Relaxed structures from a DFT study of interstitial Zn in Sb2Se3 (Pnma)

They can include metastable forms and reference structures, such as a clean host or a free molecule. Learned potentials proposed many of the starting structures, and made any amorphous part.

A periodic cell (Sb24Se36Zn, charge +2), relaxed in r2SCAN+rVV10:
61
Lattice="0 0 -11.609 0 -11.9659 0 -12.0115 0 0" pbc="T T T"
Sb -4.134 -8.96 -11.196
Sb -4.254 -4.957 -11.184
Sb -4.258 -0.99 -11.186
Se -10.564 -9.039 -11.011
Se -10.52 -5.017 -10.955
Se -10.518 -1.046 -10.952
Se -6.631 -4.991 -10.121
Se -6.634 -0.991 -10.121
Se -6.547 -8.962 -10.045
Sb -11.747 -11.07 -9.567
Sb -11.75 -6.96 -9.579
Sb -11.714 -3.027 -9.597
Se -3.425 -10.964 -9.374
Se -3.422 -6.972 -9.377
Se -3.441 -2.983 -9.367
Zn -8.859 -8.996 -9.297
Se -9.513 -7.003 -8.067
Se -9.519 -10.985 -8.045
Se -9.528 -3.003 -8.019
Sb -5.59 -10.949 -7.786
Sb -5.59 -6.952 -7.784
Sb -5.608 -2.969 -7.825
Se -0.653 -8.974 -7.263
Se -0.621 -5.012 -7.304
Se -0.621 -0.988 -7.292
Se -4.44 -8.947 -6.42
Se -4.44 -4.935 -6.413
Se -4.446 -0.989 -6.416
Sb -10.332 -8.984 -6.09
Sb -10.306 -4.887 -6.134
Sb -10.297 -1.12 -6.141
Sb -1.765 -10.973 -5.411
Sb -1.772 -6.945 -5.407
Sb -1.825 -2.975 -5.298
Se -7.537 -11.006 -5.216
Se -7.532 -7.011 -5.222
Se -7.556 -3.024 -5.189
Se -11.332 -3.002 -4.361
Se -11.391 -10.974 -4.313
Se -11.392 -6.974 -4.315
Sb -6.368 -9.002 -3.862
Sb -6.366 -5.02 -3.853
Sb -6.367 -1.022 -3.857
Se -2.547 -8.965 -3.598
Se -2.47 -4.958 -3.539
Se -2.472 -1.003 -3.54
Se -8.549 -8.982 -2.297
Se -8.543 -4.994 -2.26
Se -8.544 -1.003 -2.261
Sb -0.382 -8.934 -2.138
Sb -0.322 -4.951 -1.873
Sb -0.327 -0.951 -1.87
Se -5.325 -10.953 -1.51
Se -5.331 -6.996 -1.513
Se -5.353 -2.991 -1.503
Se -1.525 -10.897 -0.634
Se -1.53 -6.964 -0.644
Se -1.555 -2.948 -0.597
Sb -7.728 -11.016 -0.542
Sb -7.732 -6.963 -0.54
Sb -7.709 -3.005 -0.408

A periodic cell (Sb24Se36Zn), relaxed in r2SCAN+rVV10:
61
Lattice="0 0 -11.609 0 -11.9659 0 -12.0115 0 0" pbc="T T T"
Sb -4.286 -8.962 -11.108
Sb -4.28 -4.979 -11.127
Se -10.508 -8.964 -10.988
Se -10.48 -4.991 -11.021
Se -10.539 -0.98 -11.033
Sb -2.709 -0.93 -10.455
Se -6.675 -8.982 -10.077
Se -6.65 -4.947 -10.054
Se -6.739 -0.984 -9.922
Sb -11.802 -10.976 -9.732
Sb -11.708 -6.966 -9.691
Sb -11.729 -2.982 -9.75
Se -3.502 -6.968 -9.321
Se -3.325 -3.133 -9.057
Se -3.389 -10.737 -9.045
Se -9.591 -10.94 -8.108
Se -9.54 -6.927 -8.101
Se -9.568 -2.953 -8.103
Sb -5.707 -2.87 -7.871
Sb -5.758 -10.978 -7.793
Sb -5.688 -6.942 -7.73
Se -0.668 -8.918 -7.336
Se -0.69 -4.921 -7.309
Se -0.669 -0.952 -7.274
Se -4.571 -4.966 -6.37
Se -4.577 -0.937 -6.375
Sb -10.297 -8.945 -6.324
Se -4.583 -8.921 -6.345
Sb -10.306 -4.933 -6.312
Sb -10.277 -0.948 -6.31
Sb -1.775 -10.883 -5.402
Sb -1.811 -6.892 -5.415
Sb -1.776 -2.912 -5.404
Se -7.615 -3.025 -5.157
Se -7.633 -10.989 -5.134
Se -7.641 -7.004 -5.135
Se -11.399 -10.898 -4.351
Se -11.426 -6.927 -4.356
Se -11.413 -2.942 -4.329
Sb -6.404 -8.988 -3.857
Sb -6.387 -5.003 -3.885
Sb -6.451 -1.022 -3.796
Se -2.532 -8.89 -3.579
Se -2.535 -4.934 -3.582
Se -2.533 -0.918 -3.581
Se -8.55 -8.961 -2.189
Se -8.534 -4.988 -2.201
Se -8.599 -1.002 -2.188
Sb -0.333 -8.827 -2.086
Sb -0.322 -4.966 -2.111
Sb -0.324 -0.916 -2.089
Se -5.418 -10.976 -1.454
Se -5.331 -6.961 -1.397
Se -5.387 -2.968 -1.442
Se -1.498 -10.833 -0.709
Se -1.541 -6.89 -0.664
Se -1.498 -2.949 -0.732
Sb -7.806 -10.966 -0.376
Sb -7.76 -6.993 -0.413
Sb -7.796 -3.038 -0.394
Zn -4.986 -0.984 -0.023

A periodic cell (Sb24Se36Zn, charge +1, atomic moments summing to 0.5 μB), relaxed in r2SCAN+rVV10:
61
Lattice="0 0 -11.609 0 -11.9659 0 -12.0115 0 0" pbc="T T T"
Sb -3.915 -8.963 -11.245
Sb -4.248 -4.962 -11.189
Sb -4.248 -0.981 -11.189
Se -10.592 -9.031 -10.988
Se -10.537 -5.031 -10.954
Se -10.524 -1.036 -10.956
Se -6.624 -4.985 -10.123
Se -6.622 -0.995 -10.12
Se -6.581 -8.964 -10.013
Sb -11.796 -11.066 -9.586
Sb -11.809 -6.961 -9.562
Sb -11.716 -3.025 -9.6
Se -3.405 -10.956 -9.374
Se -3.398 -6.971 -9.38
Se -3.446 -2.983 -9.365
Zn -8.837 -8.996 -9.293
Se -9.577 -7.003 -8.053
Se -9.581 -10.985 -8.038
Se -9.523 -3.007 -8.039
Sb -5.614 -10.916 -7.844
Sb -5.601 -6.974 -7.841
Sb -5.605 -2.967 -7.796
Se -0.687 -8.976 -7.255
Se -0.637 -5.003 -7.315
Se -0.634 -0.997 -7.311
Se -4.46 -8.946 -6.435
Se -4.446 -4.95 -6.422
Se -4.461 -0.966 -6.426
Sb -10.311 -4.893 -6.154
Sb -10.309 -1.12 -6.163
Sb -10.358 -8.987 -6.099
Sb -1.776 -10.984 -5.389
Sb -1.778 -6.939 -5.388
Sb -1.833 -2.973 -5.287
Se -7.552 -11.004 -5.219
Se -7.553 -7.016 -5.222
Se -7.557 -3.024 -5.182
Se -11.343 -3.008 -4.363
Se -11.396 -10.983 -4.315
Se -11.394 -6.966 -4.316
Sb -6.384 -9.006 -3.869
Sb -6.363 -5.036 -3.853
Sb -6.359 -1.01 -3.861
Se -2.544 -8.972 -3.598
Se -2.462 -4.946 -3.525
Se -2.466 -1.009 -3.517
Se -8.54 -8.983 -2.268
Se -8.533 -5.006 -2.248
Se -8.528 -0.986 -2.247
Sb -0.386 -8.936 -2.1
Sb -0.289 -4.915 -1.862
Sb -0.284 -1.006 -1.875
Se -5.287 -10.943 -1.516
Se -5.302 -6.998 -1.525
Se -5.348 -2.987 -1.505
Se -1.545 -6.963 -0.66
Se -1.532 -10.897 -0.642
Se -1.559 -2.952 -0.58
Sb -7.676 -10.988 -0.504
Sb -7.679 -6.989 -0.498
Sb -7.718 -3.004 -0.437

A periodic cell (Sb24Se36Zn, charge +2), relaxed in r2SCAN+rVV10:
61
Lattice="0 0 -11.609 0 -11.9659 0 -12.0115 0 0" pbc="T T T"
Sb -4.254 -4.953 -11.202
Sb -4.222 -0.947 -11.153
Sb -4.267 -8.932 -11.141
Se -10.539 -8.995 -10.983
Se -10.592 -1.008 -11.01
Se -10.504 -5.002 -10.937
Se -6.672 -5.012 -10.167
Se -6.645 -8.993 -10.088
Zn -8.596 -0.072 -9.974
Se -6.542 -1.259 -9.925
Sb -11.819 -10.916 -9.605
Sb -11.71 -6.992 -9.619
Sb -11.711 -3.047 -9.503
Se -3.439 -10.97 -9.352
Se -3.454 -6.968 -9.367
Se -3.454 -3.014 -9.365
Se -9.569 -10.937 -8.091
Se -9.492 -2.947 -8.052
Se -9.521 -6.956 -8.045
Sb -5.615 -10.991 -7.766
Sb -5.628 -6.985 -7.829
Sb -5.577 -3.065 -7.675
Se -0.63 -8.957 -7.295
Se -0.618 -4.944 -7.318
Se -0.644 -0.973 -7.285
Se -4.469 -8.959 -6.426
Se -4.404 -5.06 -6.362
Se -4.433 -1.01 -6.399
Sb -10.239 -4.944 -6.273
Sb -10.295 -1.002 -6.184
Sb -10.323 -8.77 -6.121
Sb -1.742 -10.903 -5.371
Sb -1.739 -2.973 -5.385
Se -7.516 -11.028 -5.263
Sb -1.778 -6.923 -5.278
Se -7.557 -7.03 -5.184
Se -7.523 -3.069 -5.182
Se -11.388 -10.937 -4.289
Se -11.324 -6.939 -4.339
Se -11.355 -2.959 -4.338
Sb -6.314 -9.019 -3.954
Sb -6.337 -1.039 -3.893
Sb -6.346 -5.045 -3.805
Se -2.538 -0.977 -3.588
Se -2.495 -8.92 -3.537
Se -2.447 -4.954 -3.522
Se -8.57 -8.966 -2.362
Se -8.587 -1.018 -2.369
Se -8.552 -5.028 -2.253
Sb -0.378 -0.918 -2.109
Sb -0.322 -8.912 -1.917
Sb -0.31 -4.897 -1.842
Se -5.348 -11.01 -1.521
Se -5.36 -7.013 -1.49
Se -5.358 -2.992 -1.516
Sb -7.809 -10.929 -0.82
Se -1.552 -10.915 -0.661
Se -1.544 -6.902 -0.597
Se -1.523 -2.901 -0.612
Sb -7.758 -3.088 -0.532
Sb -7.697 -6.989 -0.355

A periodic cell (Sb24Se36Zn, charge +2), relaxed in r2SCAN+rVV10:
61
Lattice="0 0 -11.609 0 -11.9659 0 -12.0115 0 0" pbc="T T T"
Sb -4.303 -4.969 -11.198
Sb -4.287 -8.976 -11.097
Sb -4.297 -0.959 -11.106
Se -10.491 -9.011 -11.001
Se -10.501 -5.019 -10.961
Se -10.506 -1.035 -11.006
Se -6.718 -4.989 -10.157
Se -6.68 -8.826 -10.002
Se -6.679 -1.139 -10.004
Sb -11.752 -10.999 -9.737
Zn -7.786 -10.967 -9.663
Sb -11.684 -7.023 -9.605
Sb -11.694 -3.008 -9.605
Se -3.489 -6.962 -9.361
Se -3.496 -2.993 -9.368
Se -3.457 -10.961 -9.316
Se -9.58 -10.982 -8.089
Se -9.489 -6.993 -8.062
Se -9.494 -2.997 -8.071
Sb -5.633 -6.913 -7.735
Sb -5.636 -3.009 -7.738
Sb -5.537 -10.938 -7.582
Se -0.608 -8.972 -7.271
Se -0.621 -4.982 -7.303
Se -0.608 -0.988 -7.277
Se -4.404 -8.88 -6.367
Se -4.405 -4.952 -6.38
Se -4.409 -1.021 -6.373
Sb -10.23 -4.996 -6.302
Sb -10.275 -8.875 -6.161
Sb -10.269 -1.117 -6.179
Sb -1.709 -6.955 -5.357
Sb -1.71 -2.986 -5.36
Sb -1.698 -10.945 -5.333
Se -7.457 -11.005 -5.226
Se -7.512 -6.999 -5.175
Se -7.52 -3.039 -5.175
Se -11.345 -10.968 -4.272
Se -11.311 -6.974 -4.338
Se -11.316 -2.994 -4.336
Sb -6.279 -8.983 -3.879
Sb -6.286 -1.043 -3.885
Sb -6.316 -5.013 -3.815
Se -2.455 -4.973 -3.554
Se -2.494 -0.996 -3.557
Se -2.482 -8.944 -3.547
Se -8.591 -8.943 -2.424
Se -8.6 -1.048 -2.423
Se -8.559 -4.997 -2.293
Sb -0.33 -8.928 -1.973
Sb -0.345 -0.971 -1.986
Sb -0.356 -4.946 -1.871
Se -5.427 -10.969 -1.516
Se -5.395 -7.006 -1.489
Se -5.396 -2.971 -1.479
Sb -7.924 -10.987 -0.9
Se -1.539 -10.922 -0.638
Se -1.557 -6.936 -0.596
Se -1.567 -2.949 -0.6
Sb -7.793 -6.945 -0.488
Sb -7.801 -3.067 -0.485

A periodic cell (Sb24Se36Zn), relaxed in r2SCAN+rVV10 with forces of up to 0.14 eV/Å left:
61
Lattice="0 0 -11.609 0 -11.9659 0 -12.0115 0 0" pbc="T T T"
Sb -4.296 -8.983 -11.232
Sb -4.309 -4.969 -11.208
Sb -4.324 -1.016 -11.221
Se -10.549 -8.973 -10.959
Se -10.497 -5.01 -11.023
Se -10.417 -1.03 -10.758
Se -6.689 -8.995 -10.186
Se -6.697 -1.02 -10.167
Se -6.716 -5.039 -10.143
Sb -11.704 -6.976 -9.61
Sb -11.766 -3.108 -9.635
Se -3.521 -10.997 -9.414
Sb -11.751 -10.905 -9.44
Se -3.5 -7.01 -9.391
Se -3.564 -3.007 -9.379
Se -9.547 -6.942 -8.059
Se -9.594 -3.017 -8.063
Se -9.535 -10.933 -8.028
Sb -5.732 -10.912 -7.895
Sb -5.667 -6.987 -7.854
Sb -5.795 -3.051 -7.926
Se -0.649 -8.95 -7.356
Se -0.709 -5.006 -7.286
Se -0.709 -0.979 -7.339
Se -4.51 -8.982 -6.481
Se -4.551 -4.964 -6.491
Se -4.614 -0.995 -6.548
Sb -10.295 -8.914 -6.245
Sb -10.354 -4.954 -6.196
Sb -10.358 -1.015 -6.226
Sb -1.834 -3.01 -5.451
Sb -1.833 -10.956 -5.342
Sb -1.816 -6.961 -5.299
Se -7.612 -3.064 -5.258
Se -7.585 -11.029 -5.244
Se -7.568 -7.048 -5.219
Se -11.426 -10.941 -4.403
Se -11.478 -2.948 -4.364
Se -11.422 -6.978 -4.333
Sb -6.259 -1.061 -4.146
Sb -6.368 -9.026 -3.868
Sb -6.407 -5.042 -3.879
Se -2.754 -1.003 -3.713
Se -2.559 -4.96 -3.574
Se -2.542 -8.979 -3.519
Se -8.572 -9.018 -2.333
Se -8.597 -5.024 -2.314
Se -8.483 -1.083 -2.319
Zn -1.191 -1.37 -1.995
Sb -0.388 -4.961 -1.92
Sb -0.387 -8.928 -1.832
Se -5.354 -10.991 -1.56
Se -5.406 -7.006 -1.583
Sb -11.052 -0.055 -1.555
Se -5.395 -3.035 -1.519
Sb -7.753 -11.014 -0.552
Se -1.512 -10.932 -0.556
Se -1.61 -6.901 -0.604
Sb -7.794 -7.043 -0.539
Se -1.643 -3.176 -0.484
Sb -7.785 -3.081 -0.48

A periodic cell (Sb24Se36Zn, charge +2), relaxed in r2SCAN+rVV10:
61
Lattice="0 0 -11.609 0 -11.9659 0 -12.0115 0 0" pbc="T T T"
Sb -4.31 -1.135 -11.224
Sb -4.259 -9.157 -11.062
Se -10.471 -8.965 -10.956
Sb -4.267 -5.073 -11.002
Se -10.46 -1.016 -10.995
Se -10.483 -5.026 -10.947
Se -6.656 -9.102 -10.07
Se -6.696 -5.147 -10.104
Se -6.654 -1.141 -10.099
Sb -11.702 -10.964 -9.746
Sb -11.698 -3.009 -9.721
Sb -11.623 -6.992 -9.461
Se -3.441 -11.114 -9.348
Se -3.443 -7.103 -9.295
Se -3.464 -3.137 -9.331
Se -9.558 -10.958 -8.062
Se -9.464 -6.961 -7.995
Se -9.554 -2.94 -8.046
Sb -5.633 -11.061 -7.784
Sb -5.639 -7.094 -7.745
Sb -5.652 -3.097 -7.718
Se -0.637 -8.948 -7.272
Se -0.634 -4.949 -7.289
Se -0.707 -0.928 -7.231
Se -4.469 -9.084 -6.398
Se -4.476 -5.092 -6.372
Se -4.442 -1.115 -6.425
Sb -10.21 -0.946 -6.302
Sb -10.25 -8.956 -6.203
Sb -10.267 -4.923 -6.188
Sb -1.686 -6.914 -5.484
Sb -1.727 -2.786 -5.461
Sb -1.716 -10.975 -5.418
Se -7.573 -11.197 -5.227
Se -7.562 -7.16 -5.189
Se -7.55 -3.162 -5.18
Se -11.395 -10.901 -4.269
Se -11.362 -6.943 -4.319
Se -11.402 -2.968 -4.302
Sb -6.423 -9.167 -3.838
Sb -6.406 -5.162 -3.832
Sb -6.395 -1.159 -3.787
Se -2.485 -0.947 -3.562
Se -2.512 -8.884 -3.505
Se -2.487 -4.929 -3.546
Se -8.585 -9.124 -2.235
Zn -3.187 -6.836 -2.215
Se -8.575 -5.117 -2.23
Se -8.56 -1.119 -2.236
Sb -0.258 -8.958 -2.035
Sb -0.25 -4.857 -2.036
Sb -0.292 -0.944 -1.992
Se -5.473 -7.293 -1.615
Se -5.358 -11.118 -1.477
Se -5.378 -3.137 -1.479
Se -1.483 -10.91 -0.645
Se -1.42 -6.882 -0.572
Se -1.489 -2.922 -0.638
Sb -7.746 -11.092 -0.424
Sb -7.845 -7.066 -0.416
Sb -7.754 -3.097 -0.418

A periodic cell (Sb24Se36Zn, charge +2), relaxed in r2SCAN+rVV10:
61
Lattice="0 0 -11.609 0 -11.9659 0 -12.0115 0 0" pbc="T T T"
Sb -4.345 -0.998 -11.239
Se -10.549 -8.964 -11.052
Sb -4.339 -8.962 -11.145
Sb -4.331 -5.014 -11.139
Se -10.532 -4.976 -11.046
Se -10.541 -0.982 -10.997
Se -6.768 -1.013 -10.214
Se -6.726 -4.851 -10.052
Se -6.724 -9.14 -10.045
Sb -11.793 -6.96 -9.786
Sb -11.737 -10.931 -9.645
Zn -7.781 -7.004 -9.63
Sb -11.718 -2.984 -9.64
Se -3.538 -10.983 -9.408
Se -3.502 -6.986 -9.359
Se -3.536 -2.983 -9.411
Se -9.534 -10.924 -8.115
Se -9.628 -6.951 -8.126
Se -9.528 -2.957 -8.097
Sb -5.676 -10.988 -7.761
Sb -5.675 -2.932 -7.774
Sb -5.569 -6.955 -7.598
Se -0.655 -0.947 -7.351
Se -0.644 -8.92 -7.322
Se -0.64 -4.942 -7.312
Se -4.435 -9.008 -6.413
Se -4.434 -4.893 -6.411
Se -4.443 -0.974 -6.416
Sb -10.267 -0.951 -6.336
Sb -10.304 -9.039 -6.231
Sb -10.314 -4.83 -6.189
Sb -1.742 -10.904 -5.401
Sb -1.732 -6.9 -5.368
Sb -1.744 -2.91 -5.398
Se -7.489 -7.021 -5.266
Se -7.552 -11.017 -5.218
Se -7.546 -3.015 -5.218
Se -11.354 -10.925 -4.377
Se -11.344 -2.935 -4.378
Se -11.381 -6.934 -4.308
Sb -6.335 -9.024 -3.899
Sb -6.328 -4.998 -3.899
Sb -6.353 -1.025 -3.859
Se -2.529 -8.928 -3.596
Se -2.518 -4.906 -3.587
Se -2.488 -0.938 -3.596
Se -8.649 -9.019 -2.462
Se -8.638 -4.969 -2.465
Se -8.603 -1.013 -2.342
Sb -0.378 -8.903 -2.021
Sb -0.365 -4.894 -2.01
Sb -0.39 -0.912 -1.907
Se -5.477 -6.993 -1.556
Se -5.445 -10.954 -1.525
Se -5.44 -3.024 -1.536
Sb -7.97 -7.001 -0.914
Se -1.577 -6.887 -0.68
Se -1.606 -10.88 -0.639
Se -1.597 -2.901 -0.638
Sb -7.852 -11.056 -0.535
Sb -7.839 -2.958 -0.533

A periodic cell (Sb24Se36Zn), relaxed in r2SCAN+rVV10:
61
Lattice="0 0 -11.609 0 -11.9659 0 -12.0115 0 0" pbc="T T T"
Sb -4.352 -8.948 -11.181
Sb -4.313 -1.012 -11.216
Sb -4.308 -4.945 -11.13
Se -10.529 -1.01 -10.962
Se -10.595 -8.979 -10.907
Se -10.551 -5.02 -10.945
Se -6.733 -8.975 -10.105
Se -6.697 -4.982 -10.096
Se -6.641 -1.003 -10.026
Sb -11.753 -11.014 -9.567
Sb -11.718 -2.994 -9.613
Sb -11.79 -6.966 -9.547
Se -3.5 -10.968 -9.409
Se -3.474 -3.026 -9.359
Se -3.548 -6.971 -9.333
Se -9.554 -10.969 -8.065
Se -9.571 -6.978 -8.054
Se -9.546 -2.981 -8.073
Sb -5.701 -11.056 -7.955
Sb -5.665 -2.984 -7.835
Sb -5.728 -6.873 -7.741
Se -0.639 -8.96 -7.264
Se -0.678 -4.952 -7.281
Se -0.671 -0.979 -7.266
Se -4.392 -8.955 -6.624
Se -4.495 -1.011 -6.482
Se -4.489 -4.952 -6.39
Sb -10.283 -1.001 -6.254
Sb -10.269 -8.972 -6.222
Sb -10.292 -4.999 -6.227
Sb -1.74 -6.9 -5.355
Sb -1.727 -10.918 -5.293
Se -7.659 -3.043 -5.282
Sb -1.762 -2.948 -5.322
Se -7.496 -11.052 -5.188
Se -7.578 -6.861 -5.235
Se -11.344 -10.958 -4.28
Sb -5.138 -10.003 -4.282
Se -11.359 -6.959 -4.322
Se -11.385 -2.97 -4.296
Sb -6.439 -4.936 -3.926
Sb -6.456 -1.107 -3.943
Se -2.424 -8.885 -3.521
Se -2.519 -4.958 -3.53
Se -2.511 -0.968 -3.525
Zn -6.757 -8.231 -3.411
Se -8.594 -1.019 -2.274
Se -8.688 -8.962 -2.157
Se -8.614 -4.959 -2.241
Sb -0.329 -0.945 -1.979
Sb -0.35 -4.94 -1.95
Sb -0.265 -8.915 -1.794
Se -5.509 -7 -1.501
Se -5.436 -11.023 -1.409
Se -5.411 -2.994 -1.434
Se -1.568 -10.915 -0.624
Se -1.583 -6.918 -0.602
Se -1.549 -2.937 -0.634
Sb -7.865 -10.94 -0.474
Sb -7.83 -3.014 -0.485
Sb -7.871 -6.97 -0.366

A periodic cell (Sb48Se72Zn, charge +1, atomic moments summing to 0.5 μB), relaxed in r2SCAN+rVV10:
121
Lattice="0 11.9659 11.609 0 11.9659 -11.609 -12.0115 0 11.609" pbc="T T T"
Se -0.635 10.962 -7.293
Se -0.683 14.959 -7.239
Sb -1.826 8.927 -5.314
Sb -1.798 12.952 -5.337
Sb -6.384 10.97 -3.785
Se -2.526 6.996 -3.527
Se -2.516 10.941 -3.532
Se -2.531 14.962 -3.546
Se -8.564 10.973 -2.216
Sb -0.44 2.995 -2.128
Sb -0.341 14.958 -1.98
Sb -0.376 6.956 -1.867
Sb -0.346 10.922 -1.923
Sb -0.344 18.996 -1.92
Se -5.388 8.973 -1.47
Se -5.347 12.968 -1.522
Se -5.346 16.95 -1.517
Se -1.572 4.976 -0.615
Se -1.586 8.976 -0.583
Se -1.551 12.975 -0.638
Se -1.553 16.948 -0.64
Se -1.587 20.949 -0.578
Sb -7.705 12.949 -0.468
Sb -7.772 8.953 -0.425
Sb -4.295 10.954 0.406
Sb -4.294 18.983 0.408
Sb -4.285 6.969 0.467
Sb -3.813 14.973 0.469
Se -10.54 10.958 0.684
Se -6.674 6.973 1.506
Se -6.649 10.974 1.507
Se -6.609 14.963 1.609
Sb -11.761 12.891 2.111
Se -3.498 4.986 2.267
Se -3.502 8.978 2.251
Se -3.431 12.971 2.264
Se -3.427 16.961 2.268
Se -3.506 20.948 2.257
Zn -8.846 14.961 2.382
Se -9.519 8.939 3.572
Se -9.548 12.952 3.611
Se -9.55 16.963 3.611
Sb -5.66 5.006 3.843
Sb -5.655 8.994 3.832
Sb -5.656 13.007 3.758
Sb -5.654 16.929 3.766
Sb -5.661 20.944 3.837
Se -0.636 6.986 4.318
Se -0.662 11.005 4.307
Se -0.682 14.958 4.34
Se -0.662 18.907 4.311
Se -4.483 3.001 5.194
Se -4.482 6.988 5.201
Se -4.487 10.977 5.182
Se -4.51 14.964 5.193
Se -4.488 18.957 5.188
Se -4.489 22.946 5.205
Sb -10.26 6.911 5.3
Sb -10.35 10.775 5.535
Sb -10.37 14.961 5.544
Sb -10.352 19.144 5.539
Sb -1.783 12.957 6.209
Sb -1.782 16.962 6.21
Sb -1.795 5.002 6.277
Sb -1.824 9.022 6.302
Se -7.566 0.984 6.442
Se -7.562 4.987 6.437
Se -7.577 8.974 6.44
Se -7.587 12.966 6.426
Se -7.586 16.93 6.423
Se -7.581 20.922 6.445
Se -11.426 4.978 7.315
Se -11.382 8.93 7.266
Se -11.399 12.944 7.313
Se -11.399 16.98 7.318
Sb -6.39 2.982 7.797
Sb -6.382 6.958 7.824
Sb -6.39 10.972 7.753
Sb -6.391 14.944 7.768
Sb -6.393 18.917 7.756
Se -2.617 14.961 8.032
Se -2.517 7.015 8.083
Se -2.527 10.964 8.083
Se -8.553 2.989 9.38
Se -8.563 6.967 9.393
Se -8.538 10.962 9.368
Se -8.546 14.956 9.357
Se -8.543 18.944 9.369
Sb -0.379 10.996 9.747
Se -5.389 8.981 10.139
Se -5.376 12.967 10.129
Se -5.375 16.949 10.129
Se -1.563 12.986 10.999
Sb -7.705 4.989 11.148
Sb -7.773 8.983 11.185
Sb -7.761 12.963 11.169
Sb -7.76 16.938 11.17
Sb -4.286 10.999 12.08
Sb -4.301 14.967 12.051
Se -10.519 10.974 12.237
Se -10.492 14.957 12.213
Se -10.519 18.936 12.239
Se -10.616 2.987 12.283
Se -10.541 6.985 12.292
Se -6.649 6.979 13.114
Se -6.676 10.979 13.115
Se -6.669 14.958 13.113
Sb -11.708 9.001 13.628
Sb -11.698 12.985 13.578
Sb -11.702 16.932 13.574
Sb -11.71 20.917 13.628
Sb -11.762 5.065 13.721
Se -3.501 12.977 13.879
Se -9.511 13.006 15.135
Se -9.515 16.913 15.134
Se -9.522 9.006 15.187
Sb -5.663 12.972 15.453
Sb -10.261 11.046 16.909
Sb -10.307 14.96 17.008
Se -11.381 9.021 18.88
Se -11.427 12.979 18.923

A periodic cell (Sb48Se72Zn, charge +2), relaxed in r2SCAN+rVV10:
121
Lattice="0 11.9659 11.609 0 11.9659 -11.609 -12.0115 0 11.609" pbc="T T T"
Se -0.62 10.971 -7.303
Se -0.664 14.957 -7.258
Sb -1.783 12.964 -5.355
Sb -1.803 8.952 -5.325
Sb -6.359 10.957 -3.847
Se -2.518 14.959 -3.55
Se -2.511 7.002 -3.537
Se -2.542 10.964 -3.537
Se -8.54 10.967 -2.257
Sb -0.428 2.989 -2.143
Sb -0.338 14.956 -1.974
Sb -0.354 6.957 -1.9
Sb -0.386 10.958 -1.938
Sb -0.386 18.953 -1.938
Se -5.373 8.974 -1.489
Se -5.345 12.973 -1.502
Se -5.342 16.941 -1.505
Se -1.532 4.976 -0.62
Se -1.562 8.972 -0.598
Se -1.554 12.988 -0.616
Se -1.554 16.927 -0.615
Se -1.561 20.943 -0.598
Sb -7.748 12.918 -0.529
Sb -7.74 8.948 -0.414
Sb -4.273 6.975 0.44
Sb -4.274 10.951 0.44
Sb -4.148 14.961 0.414
Sb -4.272 18.974 0.441
Se -10.511 10.946 0.663
Se -6.658 6.981 1.496
Se -6.649 10.974 1.494
Se -6.57 14.957 1.554
Sb -11.714 12.888 2.066
Se -3.465 12.969 2.243
Se -3.464 16.95 2.242
Se -3.479 4.992 2.256
Se -3.485 8.972 2.254
Zn -8.873 14.96 2.338
Se -3.484 20.948 2.254
Se -9.508 8.942 3.587
Se -9.484 12.957 3.575
Se -9.483 16.96 3.575
Sb -5.648 4.993 3.825
Sb -5.653 8.989 3.809
Sb -5.629 12.966 3.825
Sb -5.629 16.958 3.821
Sb -5.653 20.933 3.809
Se -0.619 6.98 4.306
Se -0.65 10.989 4.329
Se -0.657 14.958 4.333
Se -0.649 18.928 4.33
Se -4.472 2.993 5.185
Se -4.481 6.99 5.19
Se -4.462 10.959 5.19
Se -4.47 14.96 5.188
Se -4.462 18.958 5.191
Se -4.482 22.928 5.19
Sb -10.242 6.905 5.315
Sb -10.342 10.786 5.536
Sb -10.354 14.959 5.528
Sb -10.343 19.132 5.538
Sb -1.756 12.954 6.216
Sb -1.755 16.966 6.216
Sb -1.782 4.988 6.253
Sb -1.803 9.003 6.283
Se -7.544 0.992 6.419
Se -7.542 4.989 6.419
Se -7.557 8.981 6.44
Se -7.552 12.967 6.428
Se -7.554 16.944 6.427
Se -7.557 20.929 6.439
Se -11.396 4.98 7.312
Se -11.373 8.964 7.291
Se -11.394 12.958 7.316
Se -11.394 16.961 7.317
Sb -6.363 2.988 7.779
Sb -6.359 6.983 7.767
Sb -6.374 10.979 7.8
Sb -6.374 14.953 7.781
Sb -6.375 18.924 7.799
Se -2.609 14.959 8.033
Se -2.539 6.986 8.07
Se -2.511 10.95 8.072
Se -8.554 2.988 9.325
Se -8.541 6.977 9.354
Se -8.541 10.967 9.368
Se -8.543 14.955 9.355
Se -8.541 18.943 9.367
Sb -0.354 10.989 9.709
Se -5.371 8.975 10.119
Se -5.372 12.965 10.123
Se -5.371 16.949 10.123
Se -1.533 12.973 10.989
Sb -7.744 5.018 11.077
Sb -7.738 8.989 11.195
Sb -7.757 12.966 11.168
Sb -7.757 16.939 11.167
Sb -4.274 10.985 12.051
Sb -4.278 14.962 12.059
Se -10.571 2.992 12.216
Se -10.496 10.985 12.241
Se -10.483 14.959 12.233
Se -10.494 18.934 12.242
Se -10.51 7.007 12.273
Se -6.648 6.974 13.103
Se -6.659 10.968 13.107
Se -6.654 14.958 13.113
Sb -11.683 9.014 13.621
Sb -11.681 12.981 13.587
Sb -11.679 16.942 13.588
Sb -11.683 20.908 13.62
Sb -11.713 5.069 13.676
Se -3.48 12.961 13.866
Se -9.493 12.997 15.147
Se -9.491 16.92 15.147
Se -9.508 9.008 15.196
Sb -5.65 12.966 15.435
Sb -10.243 11.047 16.922
Sb -10.285 14.961 17.009
Se -11.374 8.986 18.901
Se -11.397 12.972 18.922
